DFT results

- In2Rh in Fmmm: PBEsol (remark: doubtful: it relaxed to a cell whose proportions differ from the given one's by over 8%) density of states within about 0.4 eV of the Fermi level 0.510 states/eV per atom, shear modulus (Hill average) 42.18 GPa, Young's modulus (Hill average) 111.9 GPa, energy relative to the Fm-3m structure -7.75 meV/atom, Poisson's ratio (Hill average) 0.326, longitudinal speed of sound in a polycrystal 4.296 km/s
- Mn2FePtNi8 in Cm: BEEF-vdW density of states within about 0.4 eV of the Fermi level 0.818 states/eV per atom, spin polarisation near the Fermi level -16.66 %, largest spin moment on one atom 3.336 μB
- W5Ge3 in I4/mcm, ε_biax = -2% in the (001) plane: r²SCAN density of states within about 0.4 eV of the Fermi level 0.603 states/eV per atom, energy relative to the unstrained cell 18.75 meV/atom, mean in-plane stress, positive in tension -9.534 GPa
- AuGeSb in P213: HSE06 density of states within about 0.4 eV of the Fermi level 0.247 states/eV per atom
- ordered MoPdGe0.5Si0.5 in Pmc21: PBEsol density of states within about 0.4 eV of the Fermi level 0.767 states/eV per atom, shear modulus (Hill average) 73.41 GPa, Young's modulus (Hill average) 198.4 GPa, Poisson's ratio (Hill average) 0.351, longitudinal speed of sound in a polycrystal 5.746 km/s, transverse speed of sound in a polycrystal 2.751 km/s
- VAu2BaSe4 in I222, ISPIN = 1: LDA density of states within about 0.4 eV of the Fermi level 0.630 states/eV per atom
- Ga2ZnIr2Co2Fe in Imma: HSE06 density of states within about 0.4 eV of the Fermi level 0.284 states/eV per atom, spin polarisation near the Fermi level -12.87 %, largest spin moment on one atom 3.382 μB
- In3NiSc4 in P4/mmm, ferromagnetically ordered: SOGGA11 density of states within about 0.4 eV of the Fermi level 0.730 states/eV per atom, spin polarisation near the Fermi level 11.62 %, largest spin moment on one atom 0.247 μB
- Cd2N in Pbcn: HSE06 density of states within about 0.4 eV of the Fermi level 0.278 states/eV per atom
- Ni4Pt2PdFe in P-4m2, at 6 GPa: r²SCAN density of states within about 0.4 eV of the Fermi level 0.818 states/eV per atom, spin polarisation near the Fermi level -64.34 %, largest spin moment on one atom 3.188 μB
- Mo2VZrN4 in P2/m, P2/m ordering, 22% unlike pairs: r²SCAN density of states within about 0.4 eV of the Fermi level 0.398 states/eV per atom, energy relative to the P2/m order with 44% unlike pairs 13.06 meV/atom
- B19 TiPd in Pmma: BLYP density of states within about 0.4 eV of the Fermi level 1.226 states/eV per atom
- Ta6MoW4Ir in Imm2: HISS density of states within about 0.4 eV of the Fermi level 0.413 states/eV per atom
- Nb2W3TiC6 in P4mm: SG4 density of states within about 0.4 eV of the Fermi level 0.404 states/eV per atom
- TiHf2O5 in Cmc21, at 2 GPa: PBEsol (remark: doubtful: the cell's symmetry or starting geometry may have kept it from a lower structure) density of states within about 0.4 eV of the Fermi level 0.392 states/eV per atom, spin polarisation near the Fermi level 36.43 %, largest spin moment on one atom 1.078 μB
- Cu2MnSnS4 (copper manganese tin sulfide) in Aem2: r²SCAN density of states within about 0.4 eV of the Fermi level 0.227 states/eV per atom, spin polarisation near the Fermi level 6.94 %, largest spin moment on one atom 4.258 μB; vs experiment: Cu2MnSnS4 (I-42m): ordered moment = 4.28 μB (single crystal, for Mn, 2 K, single-crystal neutron diffraction)
- PuSi (plutonium monosilicide) in Pnma: r2SCAN-L density of states within about 0.4 eV of the Fermi level 1.570 states/eV per atom, spin polarisation near the Fermi level 67.57 %, largest spin moment on one atom 5.246 μB
- Ag2Ni4Mg5Li7 in Cm, ε_biax = -1% in the (001) plane: HSEsol density of states within about 0.4 eV of the Fermi level 0.314 states/eV per atom
- Ni9MoAs2 in P4/mmm: r²SCAN density of states within about 0.4 eV of the Fermi level 0.989 states/eV per atom
- Ni2UB2C in I4/mmm, ε_[110] = +2.25%, uniaxial: BEEF-vdW density of states within about 0.4 eV of the Fermi level 0.964 states/eV per atom, largest spin moment on one atom 1.580 μB
- Al6Pd2Ni2Ca in Amm2, lattice fixed to that of CaNi2Pd2Ga6: r²SCAN density of states within about 0.4 eV of the Fermi level 0.368 states/eV per atom
- TaMnO4 in P2/c: vdW-DF-cx density of states within about 0.4 eV of the Fermi level 0.265 states/eV per atom, spin polarisation near the Fermi level 97.74 %, largest spin moment on one atom 3.572 μB
- ZrAg3Se4 in Pmm2: r²SCAN density of states within about 0.4 eV of the Fermi level 0.407 states/eV per atom
- Cu2SrO3 in Pmmn, under uniaxial strain of -3% in the [001] direction, other dimensions fixed: MS1 density of states within about 0.4 eV of the Fermi level 0.293 states/eV per atom
- WHf4Se6Te4 in P3m1: r²SCAN density of states within about 0.4 eV of the Fermi level 0.275 states/eV per atom
- Ni5Pt6Co in Cmmm: PBEsol density of states within about 0.4 eV of the Fermi level 1.414 states/eV per atom, spin polarisation near the Fermi level -37.71 %, largest spin moment on one atom 1.938 μB
- Nb2ZrSi2C5 in P3m1, P3m1 ordering, 30% unlike pairs: BEEF-vdW density of states within about 0.4 eV of the Fermi level 0.311 states/eV per atom
- Ni3CuIr4 in Amm2: BLYP density of states within about 0.4 eV of the Fermi level 1.321 states/eV per atom
- W4TaZrHf2Si4 in Amm2: r²SCAN density of states within about 0.4 eV of the Fermi level 0.618 states/eV per atom, shear modulus (Hill average) 116.8 GPa, Young's modulus (Hill average) 297.2 GPa, Poisson's ratio (Hill average) 0.272, longitudinal speed of sound in a polycrystal 5.382 km/s, transverse speed of sound in a polycrystal 3.014 km/s
- ordered NbS0.5Se0.5Te in P3m1, P3m1 ordering, 20% unlike pairs: r²SCAN density of states within about 0.4 eV of the Fermi level 0.705 states/eV per atom
- AlHf2O5 in Cmcm, lattice fixed to that of Ti2AlO5: PBEsol density of states within about 0.4 eV of the Fermi level 0.135 states/eV per atom
- VMoP2 in P-3m1: HSE06 density of states within about 0.4 eV of the Fermi level 0.403 states/eV per atom